Calculated properties

Within DFT-LDA, zinc-blende ZnS in F-43m is found to have an incompressibility of 87 GPa. Experimentally, it has a bulk modulus of 77.6 GPa (zincblende).

rock-salt barium monoselenide ((001) in-plane biaxial strain of -1.5%) was studied in GGA-PBEsol, where its atomic volume equals 34.3 Å3/atom. Measurements on unstrained BaSe (Fm-3m) find a volume of 35.94 Å³/atom (diffraction).

Within PET-OMat-S (machine-learned potential), AuAg2Ga in P-6m2 is found to have an atomic volume of 17.7 Å3/atom.

ordered Sc0.5Al0.5N in R3m was studied in GGA-PBE, where its calculated electronic band gap equals 3.03 eV.

Pd in Fm-3m (+2.25% biaxial strain in the (001) plane, other dimensions held) was studied in r²SCAN, where its 300 K lattice-scattering resistivity in the basal plane equals 11.80 μΩ-cm, its phonon-limited electrical resistivity ρ_c at 300 K equals 12.11 μΩ-cm, its λ_e-ph equals 0.447 and its electronic mean free path ℓ at 300 K equals 6.702 nm. Measurements on unstrained Pd (Fm-3m) find a resistivity of 10.73 μΩ cm (polycrystal, 298 K) and a resistivity of 10.8 μΩ cm (bulk value).

rock-salt magnesium monosulfide was studied in GGA-PBEsol, where its Voigt–Reuss–Hill shear modulus equals 55.17 GPa, its modulus of elasticity (Hill average) equals 134.3 GPa, its C11 equals 154.3 GPa, its C12 equals 41.43 GPa, its C44 equals 54.33 GPa and its polycrystalline Poisson's ratio ν (Hill average) equals 0.217.

Within r²SCAN, Li2PtIn in F-43m is found to have a calculated electronic band gap of 0.00 eV.

BeZnSeTe in R3m (-3% biaxial strain in the (0001) plane) was studied in GGA-PBEsol, where its C33 equals 144.4 GPa, its C44 equals 28.68 GPa, its ΔE vs. the undeformed cell equals 19.05 meV atom⁻¹, its average in-plane stress (tensile positive) equals -4.469 GPa, its polycrystalline Poisson's ratio ν (Hill average) equals 0.296 and its longitudinal sound velocity v_l (polycrystalline) equals 4.729 km/s.

burnt lime was studied in GGA-PBE, where its incompressibility equals 106 GPa. In the lab, it shows a bulk modulus of 110 GPa (rocksalt (B1), approximate value).

KSn in Cmcm was studied in DFT-LDA, where its calculated electronic band gap equals 0.00 eV.

Within GGA-PBEsol, AlCu in P3m1 is found to have a DOS near E_F (about ±0.2 eV) of 0.294 states/eV per atom, a Fermi-surface average of v_F of 7.689 10⁵ m/s, a ħω_p (directional average) of 6.942 eV, a Drude ħω_p (ab-plane component) of 6.856 eV, an ω_p ∥ c of 7.112 eV and a directionally averaged resistivity–mean free path product of 10.00 10⁻¹⁶ Ω m².

ordered In0.75Ga0.25N in P-4m2 was studied in DFT-LDA (remark: doubtful: so small a gap may close between the k-points), where its calculated electronic band gap equals 0.04 eV.